First-principles data

Task: estimate the DFT-r2SCAN result for IrRu5Tc2 in No. 38.
Answer: mean atomic volume 14 Å³ per atom

Task: estimate the DFT-r2SCAN result for UCu4Al8 in I4/mmm.
Answer: mean atomic volume 15 Å³ per atom

Task: estimate the DFT-r2SCAN result for Heusler MnNi2Sn.
Answer: mean atomic volume 14 Å³ per atom
In experiments on it, the volume is 13.91 Å³/atom (diffraction).

Task: estimate the DFT-r2SCAN result for FeLi4NbO12Po2 in No. 1.
Answer: mean atomic volume 11 Å³ per atom

Task: estimate the DFT-r2SCAN result for Cu2PdPt in No. 123.
Answer: mean atomic volume 13 Å³ per atom

Task: estimate the r2SCAN+rVV10 result for ErLa2Rb3Se6 in No. 12.
Answer: mean atomic volume 32 Å³ per atom

Task: estimate the DFT-r2SCAN result for Ca3Fe4Ga4 in No. 217.
Answer: mean atomic volume 20 Å³ per atom

Q: What does DFT-r2SCAN give for Rh2TiIn in I4/mmm?
A: The mean atomic volume is 15 Å³ per atom.

Q: What does DFT-r2SCAN give for GaRh6Sc5 in No. 71?
A: The mean atomic volume is 16 Å³ per atom.

Q: What does DFT-r2SCAN give for CuF8HgNa2 in No. 2?
A: The mean atomic volume is 13 Å³ per atom.

Task: estimate the DFT-r2SCAN result for Ge4Mn3Ni4 in No. 71.
Answer: mean atomic volume 14 Å³ per atom

Task: estimate the DFT-r2SCAN result for Ca2Ce3PuN6 in C2/m.
Answer: mean atomic volume 16 Å³ per atom

Task: estimate the DFT-r2SCAN result for Ca2FeN2 in No. 12.
Answer: mean atomic volume 16 Å³ per atom

Q: What does DFT-r2SCAN give for Ac2H4S2Sr in No. 139?
A: The mean atomic volume is 19 Å³ per atom.

Task: estimate the DFT-r2SCAN result for Ba3Pd2Sn4 in No. 12.
Answer: mean atomic volume 32 Å³ per atom

Task: estimate the r2SCAN+rVV10 result for CsNiP in No. 2.
Answer: mean atomic volume 30 Å³ per atom